DFT results

AlTa3N6 (Cm) by r2SCAN => atomic volume 13.7 Å^3/atom
BiCuSe2 (P3m1) by r2SCAN+rVV10 => atomic volume 24.1 Å^3/atom
CaCdVO3Te (P21, #4) by r2SCAN => atomic volume 17.8 Å^3/atom
nickel niobium silicide (Ni2NbSi) (P63/mmc, #194) by r2SCAN => atomic volume 12.5 Å^3/atom
Gd5Si3B (P63/mcm) by r2SCAN => atomic volume 23.1 Å^3/atom
IrSbTe4 (P1, #1) by r2SCAN+rVV10 => atomic volume 28.2 Å^3/atom
copper iron rhodium oxide (Cu2FeRh3O7) (R3m, #160) by HSE06 => atomic volume 11.4 Å^3/atom
Mg6Ni3Fe2O12 (C2) by r2SCAN+U => atomic volume 9.6 Å^3/atom
Ir2SiO6 (P21, #4) by r2SCAN => atomic volume 10.9 Å^3/atom
tin sulfide (SnS6) (P-1, #2) by r2SCAN+rVV10 => atomic volume 27.2 Å^3/atom
Cu6Ga3P10 (P-4m2), no spin by r2SCAN+rVV10 => atomic volume 16.4 Å^3/atom
intermetallic ZrTc (Pm-3m, #221) by r2SCAN => atomic volume 17.6 Å^3/atom
niobium zinc silicide (Nb4ZnSi7) (C2, #5) by r2SCAN => atomic volume 14.8 Å^3/atom
magnesium iridium oxide (Mg2IrO4) (Pna21, #33) by r2SCAN => atomic volume 10.8 Å^3/atom
cobalt zinc antimonide (Co2Zn3Sb4) (P21, #4) by r2SCAN+rVV10 => atomic volume 18.2 Å^3/atom
Ca2RuSbO7 (Imma, #74) by r2SCAN => atomic volume 12.4 Å^3/atom
copper silicide (Cu3Si) (Pmmn, #59) by r2SCAN+rVV10 => atomic volume 11.5 Å^3/atom
AlSi3N5 (Pm, #6) by r2SCAN => atomic volume 10.5 Å^3/atom
B2 RuGa (Pm-3m, #221) by r2SCAN+rVV10 => atomic volume 13.4 Å^3/atom; vs observed: volume = 13.64 Å³/atom (diffraction)
V3BC2 (C2/m, #12) by r2SCAN => atomic volume 9.3 Å^3/atom
gadolinium gallium oxide (GdGaO2) (C2/m, #12) by r2SCAN => atomic volume 16.2 Å^3/atom
MgGeBi2 (P4/nmm, #129) by r2SCAN+rVV10 => atomic volume 26.5 Å^3/atom
lithium cadmium germanide (Li2CdGe) (P4/nmm, #129) by r2SCAN => atomic volume 16.6 Å^3/atom
aluminum tin antimonide (AlSn3Sb3) (Pnma, #62) by r2SCAN+rVV10 => atomic volume 28.5 Å^3/atom
MgZnS2 (I-42d) by r2SCAN => atomic volume 21.1 Å^3/atom
NdNiO2 (P4/mmm) by r2SCAN => atomic volume 12.6 Å^3/atom; vs observed: volume = 12.61 Å³/atom (diffraction)
SbB2O3(CO3) (P63/mmc, #194) by r2SCAN+rVV10 => atomic volume 12.9 Å^3/atom
LaAlSiS5 (P21/c) by r2SCAN+rVV10 => atomic volume 23.2 Å^3/atom
AlVBO5 (P21/c, #14) by r2SCAN+U => atomic volume 10.5 Å^3/atom
FeHfNS2 (P-1, #2) by r2SCAN+rVV10 => atomic volume 15.7 Å^3/atom
titanium cobalt hydride (TiCoH3) (Cmcm, #63) by r2SCAN => atomic volume 6.8 Å^3/atom
tantalum zinc nitride (Ta2Zn4N) (P-6, #174) by r2SCAN => atomic volume 13.8 Å^3/atom